* HgZn5Te6 (R3), neutral Zn-on-Te antisite (site 2 of 4), 24-atom cell: DSH computed largest E_g near the Fermi energy 0.546 eV, computed highest occupied to lowest unoccupied eigenvalue gap 0.000 eV
* V2W (#194), Va(V)[0] (site 1 of 2), supercell of 36 atoms: PBEsol DOS within ~0.4 eV of E_F 0.799 states/eV per atom
* YSeO3F (#14): vdW-DF-cx (remark: doubtful: it includes the strain energy of another functional's geometry) formation energy from the elements -2.51 eV per atom
* Mg3CdF8 (Cmmm), neutral Mg vacancy (site 2 of 2), 24-atom cell: HSE06 computed largest E_g near the Fermi energy 6.152 eV, computed highest occupied to lowest unoccupied eigenvalue gap 0.265 eV, total spin magnetic moment of the cell 2 μB, largest local magnetic moment (spin contribution) 0.474 μB
* La2Ti2SiO9 (#12): r²SCAN lattice parameter a 17.04 angstrom, lattice constant b 5.754 angstrom, unit cell dimension c 7.644 angstrom, β angle of the conventional unit cell 111.2 deg; vs observed: a = 17.029, b = 5.742, c = 7.631 Å (diffraction structure determination, on the paper's own axes)
* Ta2NbMoSe8 (#187), In(Nb), 1/4 substitution: BEEF-vdW (remark: doubtful: the cells may differ in a second way, such as a distortion that only some of them made, so their differences needn't come from the stated change) DOS within ~0.4 eV of E_F 0.485 states/eV per atom
* TaNbNi2Si2 (Pmn21): HSE06 volume per atom 13.3 Å3/atom
* Y3Sc3In2N8 (#6), Hg(In) (site 1 of 2), 1/4 substitution: optB86b-vdW (remark: doubtful: the moment doesn't fit the electron count, so bands are partly filled on this k-mesh) computed largest E_g near the Fermi energy 0.494 eV, computed highest occupied to lowest unoccupied eigenvalue gap 0.000 eV
* MgNi4P2 (#136), Cd(Mg), 1/4 substitution: r2SCAN+SOC DOS within ~0.4 eV of E_F 0.519 states/eV per atom
* CrIrGa2 (Fm-3m), Co substituting for Ir, 1 in 8: PBEsol DOS within ~0.4 eV of E_F 0.643 states/eV per atom, spin polarization ratio near the Fermi energy -26.83 %, total spin magnetic moment of the cell 23.39 μB, largest local magnetic moment (spin contribution) 2.867 μB
* Al2SnSe (#122): BLYP (remark: doubtful: it includes the strain energy of another functional's geometry) formation energy from the elements -0.43 eV per atom
* LaAgGeTe3 (#11), Ge(Te)[0] (next to 1 Ag, 2 Ge and 3 La), supercell size: 24 atoms, reference: pure elements: r2SCAN+SOC (remark: doubtful: it includes the strain energy of another functional's geometry) formation energy 2.44 eV
* tetragonal perovskite potassium niobium oxide, F(O) (next to 2 Nb), 1/24 substitution: r2SCAN+D3(BJ)-ATM (remark: doubtful) substitutional energy -0.94 eV
* MoIr2Rh (#63), Cu(Rh), 1/8 substitution: HSE06 DOS within ~0.4 eV of E_F 0.510 states/eV per atom
* Ag3Sn4 (#12): HSE06 (remark: doubtful: it includes the strain energy of another functional's geometry) formation energy from the elements 0.08 eV per atom
* Ta5NbC6 (#164): BEEF-vdW DOS within ~0.4 eV of E_F 0.301 states/eV per atom